formula	symmetry	case	measured	method	remark	result
ordered Zn0.5Cd0.5GePAs	No. 5	-	-	DFT-HSE06	-	lattice constant a 8.070 Å; lattice parameter b 11.06 Å; lattice constant c 5.686 Å; crystallographic density D_x 4.913 g cm⁻³; average nearest-neighbor distance 2.401 Å; conventional-cell β 134.6 deg
CdInSbTe	No. 160	-	-	DFT-PBEsol	-	lattice constant a 4.599 Å; lattice constant c 22.60 Å; crystallographic density D_x 5.737 g cm⁻³; average nearest-neighbor distance 2.801 Å
In5N2As2Sb	No. 160	-	-	DFT-r2SCAN	-	lattice constant a 4.034 Å; lattice constant c 51.22 Å; crystallographic density D_x 6.030 g cm⁻³; average nearest-neighbor distance 2.380 Å
CsBe4As3	P4/mmm	-	-	DFT-HSE06	-	lattice constant a 3.794 Å; lattice constant c 10.40 Å; crystallographic density D_x 4.367 g cm⁻³; average nearest-neighbor distance 2.449 Å
ordered SnS0.4Se0.2Te0.4	No. 166	at 2 GPa	-	DFT-r2SCAN	-	lattice constant a 4.255 Å; lattice constant c 51.65 Å; crystallographic density D_x 6.102 g cm⁻³; average nearest-neighbor distance 2.967 Å; d_min(Te–first shell) 3.115 Å; largest Te–ligand distance in the first coordination shell 3.115 Å
Cs2MoI3Br3	No. 164	-2% biaxial strain in the (0001) plane	-	DFT-r2SCAN	-	lattice constant a 7.754 Å; lattice constant c 13.20 Å; crystallographic density D_x 4.747 g cm⁻³; average nearest-neighbor distance 2.920 Å; d_min(I–first shell) 2.757 Å; largest I–ligand distance in the first coordination shell 2.757 Å
MnTiVO4 (manganese titanium vanadium oxide)	No. 8	+0.8% biaxial strain in the (010) plane	-	DFT-PBEsol	-	lattice constant a 10.44 Å; lattice parameter b 2.908 Å; lattice constant c 5.358 Å; crystallographic density D_x 5.016 g cm⁻³; average nearest-neighbor distance 1.989 Å; d_min(O–first shell) 1.972 Å
Mn2O3 (manganese oxide)	No. 148	-	Mn2O3 (phase not stated): density 4.89 g/cm³ (298 K)	DFT-PBEsol	-	lattice constant a 4.783 Å; lattice constant c 13.60 Å; crystallographic density D_x 5.840 g cm⁻³; average nearest-neighbor distance 1.903 Å
SiC	No. 115	-1% biaxial strain in the (001) plane	unstrained SiC (4H, P63mc): density 3.22 g/cm³ (298 K, from lattice parameters)	DFT-r2SCAN	-	lattice constant a 2.897 Å; lattice constant c 9.942 Å; crystallographic density D_x 3.193 g cm⁻³; average nearest-neighbor distance 1.792 Å; d_min(C–first shell) 1.694 Å; largest C–ligand distance in the first coordination shell 1.858 Å
keatite (SiO2)	-	-1.5% uniaxial strain along [110]	unstrained SiO2 (hexagonal quartz-like): density 2.65 g/cm³; unstrained SiO2 (keatite, P41212): a = 7.46, c = 8.61 Å	DFT-PBEsol	-	lattice constant a 7.493 Å; lattice constant c 9.239 Å; crystallographic density D_x 2.308 g cm⁻³; average nearest-neighbor distance 1.615 Å; d_min(O–first shell) 1.609 Å; largest O–ligand distance in the first coordination shell 1.624 Å
CaRuCuSi2 (calcium ruthenium copper silicide)	No. 119	-	-	DFT-r2SCAN	-	lattice constant a 4.017 Å; lattice constant c 10.11 Å; crystallographic density D_x 5.309 g cm⁻³; average nearest-neighbor distance 2.525 Å; d_min(Ru–first shell) 2.380 Å; largest Ru–ligand distance in the first coordination shell 2.380 Å
MoPt5Cu4	P4/mmm	-	-	DFT-r2SCAN	-	lattice constant a 2.765 Å; lattice constant c 18.10 Å; crystallographic density D_x 15.90 g cm⁻³; average nearest-neighbor distance 2.650 Å; d_min(Mo–first shell) 2.739 Å; largest Mo–ligand distance in the first coordination shell 2.765 Å
F	No. 64	-	F2 (solid): density 1.9 g/cm³	HSE06+D3	-	lattice constant a 5.186 Å; lattice parameter b 3.556 Å; lattice constant c 6.761 Å; crystallographic density D_x 2.024 g cm⁻³; average nearest-neighbor distance 1.389 Å; d_min(F–first shell) 1.389 Å
intermetallic Ti6Fe5Al	No. 71	at 12 GPa	-	DFT-r2SCAN	-	lattice constant a 4.123 Å; lattice parameter b 5.868 Å; lattice constant c 12.37 Å; crystallographic density D_x 6.587 g cm⁻³; average nearest-neighbor distance 2.500 Å; d_min(Fe–first shell) 2.490 Å
intermetallic Ni7PtSn8	No. 164	-	-	DFT-r2SCAN	-	lattice constant a 7.944 Å; lattice constant c 5.110 Å; crystallographic density D_x 9.250 g cm⁻³; average nearest-neighbor distance 2.570 Å
PbSrBiSbO6	No. 216	-	-	DFT-HSE06	-	lattice constant a 8.472 Å; crystallographic density D_x 7.882 g cm⁻³; average nearest-neighbor distance 2.207 Å
InAl2B2Sb4As	No. 44	-	-	DFT-r2SCAN	-	lattice constant a 4.061 Å; lattice parameter b 20.74 Å; lattice constant c 5.769 Å; crystallographic density D_x 5.142 g cm⁻³; average nearest-neighbor distance 2.374 Å
α-PbO2-type GeO2	No. 60	-	GeO2 (α, tetragonal, P42/mnm): density 6.239 g/cm³ (293 K)	DFT-PBEsol	-	lattice constant a 4.328 Å; lattice parameter b 5.349 Å; lattice constant c 4.793 Å; crystallographic density D_x 6.264 g cm⁻³; average nearest-neighbor distance 1.877 Å
GaAl2PAs2	No. 44	-3% biaxial strain in the (100) plane	-	DFT-PBEsol	-	lattice constant a 4.044 Å; lattice parameter b 11.53 Å; lattice constant c 5.432 Å; crystallographic density D_x 3.994 g cm⁻³; average nearest-neighbor distance 2.360 Å; d_min(As–first shell) 2.406 Å
C6N4	No. 14	+1.6% biaxial strain in the (010) plane	C6N4 (P21/c): b = 6.21 Å (295 K, X-ray diffraction, on the paper's own axes)	r²SCAN+D3(BJ)	-	lattice constant a 6.964 Å; lattice parameter b 5.895 Å; lattice constant c 9.533 Å; crystallographic density D_x 1.408 g cm⁻³; average nearest-neighbor distance 1.201 Å; d_min(C–first shell) 1.158 Å
CuAu-ordered GaP0.5As0.5	-	+1% biaxial strain in the (001) plane	-	DFT-PBEsol	-	lattice constant a 3.962 Å; lattice constant c 5.496 Å; crystallographic density D_x 4.723 g cm⁻³; average nearest-neighbor distance 2.397 Å; d_min(As–first shell) 2.440 Å; largest As–ligand distance in the first coordination shell 2.440 Å
LaAgSeSO8	No. 156	-2.4% biaxial strain in the (0001) plane	-	DFT-HSE06	-	lattice constant a 5.246 Å; lattice constant c 7.857 Å; crystallographic density D_x 4.308 g cm⁻³; average nearest-neighbor distance 1.707 Å; d_min(S–first shell) 1.463 Å; largest S–ligand distance in the first coordination shell 1.483 Å
C3H5N3O4	No. 9	-	a = 3.622, b = 17.385, c = 9.026 Å (single crystal, 173 K, single-crystal X-ray diffraction, on the paper's own axes)	r²SCAN+D3(BJ)	doubtful: two programs disagree under rVV10	lattice constant a 3.523 Å
HfZr2Mn3	P-3m1	spins ferromagnetic	-	DFT-r2SCAN	-	lattice constant a 4.704 Å; lattice constant c 11.55 Å; crystallographic density D_x 7.889 g cm⁻³; average nearest-neighbor distance 2.870 Å